Simulation summary

Task: estimate the HSE06 hybrid DFT result for GeSi3 [P-4m2] (+0.8% uniaxial strain along [100]).
Answer: theoretical min. direct gap 1.131 eV

Task: estimate the rSCAN result for cassiterite (tin(IV) oxide).
Answer: theoretical min. direct gap 1.728 eV
In experiments on it, the band gap is 3.6 eV (tetragonal).

Task: estimate the HSE06 hybrid DFT result for YCuOS [P4/nmm] (at 5 GPa).
Answer: theoretical min. direct gap 2.968 eV

Task: estimate the PBEsol0 result for AlSSbSi [P3m1].
Answer: theoretical min. direct gap 2.031 eV

Task: estimate the GGA-PBEsol result for AlInP2 [P-4m2].
Answer: theoretical min. direct gap 1.656 eV
Measurements on In0.5Al0.5P (zincblende random alloy, F-43m) find a smallest direct gap of 2.6 eV (film, low-temperature optical absorption).

Task: estimate the DD-r2SCANH result for Ba2NH [P-3m1].
Answer: theoretical min. direct gap 2.639 eV

Task: estimate the HISS result for In2MgN4Si [I-42m].
Answer: theoretical min. direct gap 3.361 eV

Task: estimate the AM05 result for I6MgRbSb [P312].
Answer: theoretical min. direct gap 2.582 eV

Task: estimate the r2SCAN meta-GGA result for Li2NaRbS2 [P4mm].
Answer: theoretical min. direct gap 2.931 eV

Q: What does rev-vdW-DF2 give for beryllium monosulfide [P-3m1] (keeping the BeSe lattice)?
A: The theoretical min. direct gap is 4.417 eV.

Task: estimate the HSE06 hybrid DFT result for KNa2TlBrCl3 [Pm] (-3% biaxial strain in the (001) plane).
Answer: theoretical min. direct gap 4.621 eV, energy relative to the unstrained structure 4.969 meV/atom and average in-plane stress (tensile positive) -0.955 GPa

Q: What does r2SCAN meta-GGA give for AgCl4Cs5 [I4/mmm] (+0.8% [001] uniaxial strain)?
A: The theoretical min. direct gap is 1.681 eV.

Q: What does DSH give for Au2BrI [P-42_1m]?
A: The theoretical min. direct gap is 3.087 eV.

Task: estimate the r2SCAN+SOC result for Zn4SSeTe2 [Cm] (-3% uniaxial strain along [010]).
Answer: theoretical min. direct gap 0.541 eV

Q: What does HSE06 hybrid DFT give for Al2P2Sr [P6_3/mmc]?
A: The theoretical min. direct gap is 2.015 eV.

Q: What does GGA-PBEsol give for BaAgO4 [P-1] (remark: doubtful: it relaxed to a cell whose proportions differ from the given one's by over 8%)?
A: The theoretical min. direct gap is 1.021 eV.